Simulation summary

Task: estimate the r²SCAN+rVV10 result for Re$_{2}$Sn$_{2}$STe$_{7}$ (No. 156).
Answer: mean atomic volume 27.5 A^3/atom

Task: estimate the vdW-DF-cx result for Ge$_{4}$S$_{3}$Te (No. 15) (remark: doubtful: it includes the strain energy of another functional's geometry).
Answer: formation energy -0.32 eV atom⁻¹

Q: What does TPSS give for NiAs-type magnesium telluride (No. 194) (+4.5% biaxial strain in the (0001) plane)?
A: The hole conductivity effective mass (directional harmonic mean) is 0.262 m0, the strain-induced change in total energy is 31.27 meV/atom and the half-trace of the in-plane stress tensor (compression negative) is 3.919 GPa.

Task: estimate the r2SCAN meta-GGA result for the barium tin copper selenide BaSnCuSe$_{3}$ (No. 11) (-2% biaxial strain in the (010) plane).
Answer: DOS within ~0.4 eV of E$_{F}$ 0.393 states/eV per atom, strain-induced change in total energy 4.650 meV/atom and half-trace of the in-plane stress tensor (compression negative) -1.488 GPa

Q: What does vdW-DF-cx give for C$_{4}$H$_{10}$NO$_{5}$Re (No. 29) (at 1.5 GPa) (remark: doubtful)?
A: The electron band mass is 7.18 m0.

Task: estimate the SevenNet-0 (machine-learned potential) result for the lanthanum lead titanium oxide La$_{2}$PbTiO$_{6}$ (No. 146).
Answer: B$_{0}$ 87 GPa

Task: estimate the WC result for intermetallic FePt$_{2}$Ga (No. 139) (+2% uniaxial strain along [001], other dimensions held).
Answer: computed electronic band gap 0.00 eV

Task: estimate the r²SCAN+rVV10 result for intermetallic Ni$_{2}$PtAl$_{3}$ (No. 65).
Answer: mean atomic volume 12.6 A^3/atom

Task: estimate the r2SCAN meta-GGA result for Hf2CrN (P63/mmc) (remark: not the ground state; doubtful).
Answer: formation energy -0.77 eV atom⁻¹

Task: estimate the DFT-LDA result for cubic germanium monotelluride (at 8 GPa).
Answer: mean atomic volume 22.7 A^3/atom
Experiment gives GeTe (Fm-3m) at ambient pressure a volume of 27.27 Å³/atom (diffraction).

Q: What does rev-vdW-DF2 give for MnS$_{6}$F$_{2}$ (No. 12) (-3.6% biaxial strain in the (010) plane)?
A: The largest on-site spin moment is 4.425 Bohr magnetons, the strain-induced change in total energy is 14.62 meV/atom and the half-trace of the in-plane stress tensor (compression negative) is -3.443 GPa.

Task: estimate the rVV10 result for C$_{7}$H$_{4}$NiO$_{2}$S$_{7}$ (No. 15) (at 2 GPa).
Answer: lowest Γ-point phonon frequency excluding acoustic modes (imaginary reported as negative) 43.70 cm⁻¹